Simulation summary

GGA-PBEsol run on Bi2FeAlO6 (R3), Ge substituting for Al, 1 in 4 finished: theoretical maximum gap around the Fermi energy = 0.649 eV, theoretical HOMO-LUMO energy gap ΔEHL = 0.000 eV
PBE+D3(BJ) run on zirconium monobromide (ZrBr) (R-3m), 2D form, 1-layer-thick film (remark: doubtful) finished: work function = 3.5 eV
LAK run on Ta3Ti2C5 (C2/m), V_Ta^0 center (site 1 of 2), 30-atom cell, chemical potentials of the pure elements (remark: doubtful: it includes the strain energy of another functional's geometry) finished: formation energy = 5.1 eV
r2SCAN meta-GGA run on W3Au (Fm-3m) finished: ⟨dNN⟩ = 2.770 Å, a-axis lattice constant = 6.396 Å, mean separation ⟨d⟩ between gold and its 8 closest neighbors = 2.770 Å, mean separation ⟨d⟩ between tungsten and its 8 closest neighbors = 2.770 Å
GGA-PBEsol run on CoCu2 (P-3m1), (11-20) face, film thickness 3.7 Å finished: ⟨dNN⟩ = 2.377 Å, slab thickness between the outermost nuclei = 2.449 Å, smallest interatomic separation = 2.146 Å
vdW-DF run on In2Ga3AlSb4As2 (Cm) finished: theoretical energy band gap = 0.0 eV
r2SCAN meta-GGA run on CuBiOTe (P4/nmm), (100) face, film thickness 6.0 Å finished: work function = 3.6 eV
PET-OMAD-S (machine-learned potential) run on B1 indium(III) nitride finished: bulk modulus = 172 GPa [experimental value: bulk modulus 170 GPa]
PET-OMat-S (machine-learned potential) run on Ta2Co4AlAg (Cmmm) finished: cell volume per atom = 13 Å3/atom
rVV10 run on HfSTe (P3m1), sheet, 2 layers (remark: doubtful) finished: work function = 4.9 eV
RPBE run on zinc blende SiGe (F-43m), (110) face, 4.0 Å layer with hydrogen surface passivation finished: EA = 2.8 eV
GGA-PBEsol run on FeB-type hafnium monosilicide, (100) face, film thickness 13.7 Å finished: mean density of states in a window of roughly ±0.2 eV centred on EF = 0.508 states/eV per atom
r2SCAN meta-GGA run on TiTaNbC3 (Pm), O_i^0 center, 24-atom supercell finished: mean density of states in a window of roughly ±0.4 eV centred on EF = 0.289 states/eV per atom
LDA+U run on MgZnAl4O8 (F-43m) finished: cell volume per atom = 9 Å3/atom
WC run on α-titanium monoxide (C2/m), (100) face, film thickness 7.9 Å finished: work function = 2.6 eV [experimental value: TiO (phase not stated): work function 4.7 eV (photoemission spectroscopy)]
r2SCAN meta-GGA run on TiMoS3Se (P3m1), neutral Se-on-S antisite (site 2 of 3), 24-atom cell, from the pure elements (remark: doubtful: it includes the strain energy of another functional's geometry) finished: formation energy = 0.3 eV
r²SCAN+D3(BJ) run on B4 magnesium selenide, (11-20) face, film thickness 6.3 Å finished: EA = 2.9 eV
GGA-PBE run on TiNbRu2 (Fm-3m), (110) face, film thickness 4.4 Å finished: theoretical energy band gap = 0.0 eV
HSE06@PBE run on Sn2TeSe, 2D form finished: EA = 3.2 eV
GGA-PBE run on BaTaS3 (P63/mmc) finished: a-axis lattice constant = 6.936 Å, lattice constant c = 5.733 Å, mass density = 5.764 g cm⁻³, ⟨dNN⟩ = 2.690 Å, smallest interatomic separation = 2.495 Å [experimental value: a = 6.846, c = 5.744 Å (diffraction), density 5.8 g/cm³ (hexagonal, BaVS3 type)]
DFT-LDA run on Li2IrReO6 (R-3), (11-20) face, film thickness 5.1 Å finished: EA = 4.9 eV
rVV10 run on GeSi3O8 (Cmmm), N substituting for O (site 1 of 3), 1 in 16 (remark: doubtful: it includes the strain energy of another functional's geometry) finished: substitutional energy = 4.5 eV
DFT-LDA run on TaNiAl2 (I-4m2) finished: lowest Γ-point phonon frequency excluding acoustic modes (imaginary reported as negative) = 123.0 cm^-1
GGA-PBEsol run on chalcopyrite copper indium sulfide, Ag_Cu center, sublattice concentration 1/8 finished: a-axis lattice constant = 5.512 Å, lattice constant c = 11.10 Å, average distance from the dopant site to its 4 nearest neighbors = 2.478 Å, change in cell volume per atom = 1.834 %
GGA-PBE run on rock salt niobium monocarbide, (001) face, film thickness 8.9 Å finished: mean density of states in a window of roughly ±0.2 eV centred on EF = 0.393 states/eV per atom
HSE06@PBE run on ferroelectric LiNbO3 (R3c), (11-20) surface, 7.8 Å film finished: theoretical direct gap Eg,dir = 4.919 eV [experimental value: bulk LiNbO3 (R3c): smallest direct gap 4.3 eV (single crystal, 298 K, direct transition)]
HSE06@PBE run on Sn2Pt2S7Se (P3m1), neutral S interstitial, 36-atom cell finished: theoretical maximum gap around the Fermi energy = 0.915 eV, theoretical HOMO-LUMO energy gap ΔEHL = 0.915 eV
r2SCAN meta-GGA run on Ni3Sn (P63/mmc), (0001) face, film thickness 6.3 Å finished: theoretical energy band gap = 0.0 eV [experimental value: bulk Ni3Sn (P63/mmc): band gap 0 eV (a metal, no gap)]
r2SCAN meta-GGA run on Pd2Au3Ag (C2/m), (100) face, film thickness 6.9 Å finished: surface energy σ = 1.1 J/m2
PET-OMat-S (machine-learned potential) run on ZrTiN2 (C2/m), (010) face, film thickness 14.0 Å finished: surface energy σ = 2.3 J/m2
vdW-DF-cx run on cubic boron nitride, (110) face, film thickness 12.7 Å finished: ionisation energy = 6.8 eV
rVV10 run on MnSbS3 (R-3) finished: maximum local spin moment = 2.527 μ_B